Calculated properties

[r2SCAN] Ag2Zn2TeO6 (010) surface (C2/m, #12), 9.2 Å thick film: computed smallest direct gap = 1.392 eV
[HSE06] ScAgTe2 (P-421m): computed smallest direct gap = 1.062 eV
[HSE06] Lu2Si2O7 (010) surface (P21/c, #14), 5.3 Å thick film: computed smallest direct gap = 5.139 eV [expt.: bulk Lu2Si2O7 (C2/m): optical gap = 7.15 eV (10 K, exciton peak in synchrotron VUV luminescence excitation)]
[HSE06] MgCu2SiSe3Te (010) surface (Cm, #8), 12.2 Å thick film: computed smallest direct gap = 2.495 eV
[PBEsol] Cs2ThH2S4 (110) surface (P-1, #2), 9.8 Å thick film: computed smallest direct gap = 2.550 eV
[HSE06] Ba3Mg2As4 (C2/m), (010) surface, 6.8 Å film (remark: doubtful: the gap is so narrow that the bands may be crossed or inverted): computed smallest direct gap = 0.104 eV
[PBEsol] ordered Cd0.75Hg0.25S0.75Se0.25 (010) surface (Cm, #8), 8.4 Å thick film: computed smallest direct gap = 1.493 eV
[r²SCAN+SOC] Ba2Se3 (I41md): computed smallest direct gap = 1.057 eV
[sX-LDA] MgCdSSe (Pmn21): computed smallest direct gap = 2.019 eV
[r2SCAN] GeSi5 (P2/c, #13): computed smallest direct gap = 0.707 eV
[HSE06] ordered Sc0.5Al0.5N (110) surface (P4/nmm, #129), 10.8 Å thick film: computed smallest direct gap = 1.910 eV
[BLYP+D3(BJ)] RbCa2Cl5 (100) surface (Immm, #71), 6.3 Å thick film: computed smallest direct gap = 4.149 eV